Computed values

Task: estimate the PBEsol+DMFT result for Ti2ZnN (P63/mmc) (+2% biaxial strain in the (0001) plane).
Answer: calculated band gap 0.0 eV

Q: What does GW (G0W0@HSE06) give for monoclinic Cs₂SnBrCl₃I₂ (No. 8)?
A: The calculated band gap is 3.6 eV.

Task: estimate the PBEsol+SOC result for LiLa2FeO6 (R-3) (-3% biaxial strain in the (11-20) plane) (remark: not the ground state).
Answer: calculated band gap 0.3 eV

Q: What does hybrid DFT (HSE06) give for Mg2Cd2ZnTe5 (Imm2)?
A: The calculated band gap is 2.2 eV.

Q: What does rev-vdW-DF2 give for ScGe2BiTe5 (R3m)?
A: The calculated band gap is 0.0 eV.

Q: What does DFT (LDA) give for tetragonal MgIr₂Ga₂ (No. 127)?
A: The calculated band gap is 0.0 eV.

Q: What does TASK give for orthorhombic RuAl₂ (No. 70) (+3.6% uniaxial strain along [010], other dimensions held)?
A: The calculated band gap is 0.3 eV.
When unstrained RuAl2 (Fddd) is measured, the band gap is 0.3 eV (polycrystal, 95% dense, Arrhenius fit of resistivity above 500 K).

Task: estimate the hybrid DFT (HSE06) result for orthorhombic Na₂SnTe₃ (No. 36) (on the lattice of Ag2SnTe3).
Answer: calculated band gap 1.3 eV

Task: estimate the HISS result for triclinic C₄H₅NO₄S (No. 2) (+2% biaxial strain in the (100) plane).
Answer: calculated band gap 5.4 eV

Task: estimate the sX-LDA result for Ga4NP3 (P3m1) (at 6 GPa).
Answer: calculated band gap 0.0 eV

Q: What does DFT (r2SCAN) give for monoclinic Cd₅BeS₃Te₃ (No. 8) (-3.6% biaxial strain in the (001) plane)?
A: The calculated band gap is 1.1 eV.

Q: What does hybrid DFT (HSE06) give for orthorhombic Fe₃CoPtNi₇ (No. 47) (-0.5% biaxial strain in the (001) plane)?
A: The calculated band gap is 0.0 eV.

Task: estimate the HSE06@PBE result for orthorhombic SnO (No. 64).
Answer: calculated band gap 2.1 eV
Measurements on SnO (P4/nmm) find a band gap of 0.7 eV (indirect, approximate).

Task: estimate the hybrid DFT (HSE06) result for cubic TiIrCuIn (No. 216) (+1.6% biaxial strain in the (111) plane).
Answer: calculated band gap 0.0 eV

Task: estimate the PBEsol+DMFT result for orthorhombic MnAl₂Ge (No. 63) (+3% biaxial strain in the (010) plane).
Answer: calculated band gap 0.0 eV

Task: estimate the PBEsol+DMFT result for NiWO4 (P2/c) (-2% biaxial strain in the (010) plane).
Answer: calculated band gap 3.0 eV
Experiment gives unstrained NiWO4 (wolframite, P2/c) a band gap of 2.97 eV.